DFT results

Task: estimate the LDA result for CoNiO2 [R-3m, No. 166] (+1.5% axial strain along [0001] at fixed cross-section).
Answer: DOS near EF (about ±0.2 eV) 0.629 states/eV per atom, average vF 1.500 10⁵ m/s, DOS spin polarization near EF -88.50 % and maximum local spin moment 2.230 Bohr magnetons

When BaSb2O6 (P-31m) is measured, the volume is 15.59 Å³/atom (294 K, diffraction).
Q: What does PBEsol give for BaSb2O6 [P-31m]?
A: The atomic volume is 16 Å^3/atom.

Task: estimate the rev-vdW-DF2 result for Al2Ge4O11 [P-1] (+1% uniaxial strain along [010]).
Answer: atomic volume 14 Å^3/atom

Q: What does MACE-MPA-0 (machine-learned potential) give for TiHf2C2N [I4mm, No. 107]?
A: The atomic volume is 12 Å^3/atom.

Q: What does LDA give for MgZnO2 [P4/mmm]?
A: The atomic volume is 9 Å^3/atom.

When KO4Cl (cubic, F-43m) at ambient pressure is measured, a = 7.47 Å (high-temperature phase above 299.5 C) and the density is 2.177 g/cm³ (613 K, X-ray density, X-ray powder diffraction).
Q: What does PBE give for KO4Cl [F-43m, No. 216] (external pressure of 1.5 GPa)?
A: The lattice parameter a is 7.427 Å, the ρ is 2.246 g/cm³, the mean distance to the closest neighbouring atom is 1.737 Å, the shortest center-to-vertex distance in the Cl coordination polyhedron is 1.463 Å, the longest Cl bond length in the first coordination shell is 1.463 Å and the ΔV/V0 is -7.811 %.

In experiments on unstrained SiC (3C, F-43m), the smallest direct gap is 6.0 eV (298 K).
Task: estimate the LDA result for 4H-SiC [P63mc] (+4.5% biaxial strain in the (0001) plane, other dimensions held).
Answer: computed minimum direct band gap 3.129 eV

Task: estimate the rev-vdW-DF2 result for MnOF [Pnma, No. 62] ((100)-plane biaxial strain: -1.5%).
Answer: atomic volume 11 Å^3/atom

Task: estimate the PBE+U result for CoBi2O6 [P1, No. 1].
Answer: maximum local spin moment 2.950 Bohr magnetons

Task: estimate the r2SCAN result for Hg3SSeTe [P3m1].
Answer: lowest zone-centre optic mode frequency (negative when imaginary) 14.61 1/cm

Q: What does PBEsol give for GaAlNSb [R3m]?
A: The computed electronic band gap is 0.0 eV.

Q: What does PBE give for MgCdSe2 [R3m] (+1% biaxial strain in the (10-10) plane)?
A: The lattice parameter c is 21.28 Å, the ρ is 4.279 g/cm³, the mean distance to the closest neighbouring atom is 2.628 Å, the shortest center-to-vertex distance in the Se coordination polyhedron is 2.612 Å, the longest Se bond length in the first coordination shell is 2.691 Å and the out-of-plane strain normal to (10-10) is -0.986 %.

Q: What does r2SCAN give for NiMoP2 [P63/mmc, No. 194]?
A: The atomic volume is 13 Å^3/atom.

Measurements on unstrained SnO2 (rutile, P42/mnm) find a highest zone-centre phonon of 779.2 cm⁻¹ (powder, Raman).
Task: estimate the LDA result for rutile SnO2 (uniaxially strained by -3% along [001]) (remark: without LO-TO splitting).
Answer: top zone-centre optical mode 754 1/cm

Task: estimate the PET-OMat-S (machine-learned potential) result for AuScTe2 [P-3m1, No. 164] (remark: without LO-TO splitting).
Answer: top zone-centre optical mode 187 1/cm

Q: What does PBEsol give for CrAlB3 [Cm, No. 8] ((001)-plane biaxial strain: -1%)?
A: The lattice parameter a is 7.238 Å, the lattice constant b is 2.910 Å, the lattice parameter c is 4.744 Å, the ρ is 4.205 g/cm³, the mean distance to the closest neighbouring atom is 1.929 Å and the shortest center-to-vertex distance in the Al coordination polyhedron is 2.208 Å.